Simulation summary

Fe1 S4 Y2 [Cmc2₁, orthorhombic] | r2SCAN+rVV10 | magnetization M: 0.0 μ_B/atom
Ni2 O4 Zr1 [P2₁/c, monoclinic] | r2SCAN+U | E_form: -2.3 eV/atom
delta-WN [P-6m2, hexagonal] | DFT-r2SCAN | bulk elastic modulus: 402 GPa [lab value: bulk modulus = 383 GPa]
Mg2 N3 P1 [Cmc2₁, orthorhombic] | DFT-HSE06 | calculated electronic band gap: 5.1 eV [lab value: band gap = 5.3 eV (powder, N K-edge X-ray emission and absorption spectroscopy)]
MgAu2S2 [P-1] | r2SCAN+rVV10 | mean atomic volume: 22 Å³/atom
KCuHfS3 [Cmcm], (130) surface | DFT-r2SCAN | γ_surf: 0.4 J/m^2
Ni1 O6 Ru1 Ta1 [Pmmm, orthorhombic] | r2SCAN+U | G: 90 GPa | Young's modulus: 235 GPa
PtTi2O6 [Pbcn] | DFT-r2SCAN | calculated direct gap Eg^dir: 1.75 eV